DFT-r2SCAN gives HfFePdAl (F-43m) an absolute local spin moment on Fe including SOC of 1.90 Bohr magnetons.
r²SCAN+rVV10 gives PtV2Se6 (C2/m) a V/N of 20.3 Å³/atom.
r²SCAN+rVV10 predicts that BaIn$_{2}$P$_{2}$ (barium indium phosphide) (P2$_{1}$/c, monoclinic) has a V/N of 27.4 Å³/atom. Experimentally, BaIn2P2 (P21/m) has a volume of 26.92 Å³/atom (90 K, diffraction).
DFT-r2SCAN gives Tm$_{2}$RuB$_{6}$ (thulium ruthenium boride) (Pbam, orthorhombic) a reflectance at 450 nm of 46 %, a reflectance at 550 nm of 48 %, a reflectance at 633 nm of 48 % and a reflectance at 650 nm of 48 %.